Calculated properties

## InPd₂Sr₂ in No. 15
MACE-MPA-0 (machine-learned potential) results
volume per atom: 26 Å^3/atom
lab value: volume 25.54 Å³/atom (diffraction)

## B3 AlP
LAK results
volume per atom: 21 Å^3/atom

## BiTiBaNaO₆ in No. 216
DFT (PBEsol) results
crystallographic density Dx: 6.434 g cm⁻³
mean nearest-neighbour distance: 2.147 angstrom
lattice parameter a: 8.092 angstrom
average of the 6 shortest interatomic distances from the Ti site: 1.950 angstrom

## Au₄Co₄YLaAs₄ in No. 6, uniaxially strained by +2% along [100], zero transverse strain
DFT (PBEsol) results
mean nearest-neighbour distance: 2.508 angstrom
distance from lanthanum to the closest atom in its first coordination shell: 3.044 angstrom
longest La–X distance (X = first-shell neighbor): 3.568 angstrom

## ZnPbTe₂ in No. 115, same cell size and shape as HgZnTe₂
HSE06 hybrid DFT results
theoretical minimum vertical band gap: 1.700 eV

## NbHfCaCsO₆ in No. 216
r2SCAN meta-GGA results
conduction-band effective mass: 0.54 mₑ

## Cu₅Al₃ in No. 10
SevenNet-0 (machine-learned potential) results
volume per atom: 13 Å^3/atom

## GaSe, nanosheet, biaxial strain ε∥ = +1.2%
MACE-MPA-0+D3(BJ) (machine-learned potential) results
lowest zone-center optical phonon frequency (negative if imaginary): 56.66 1/cm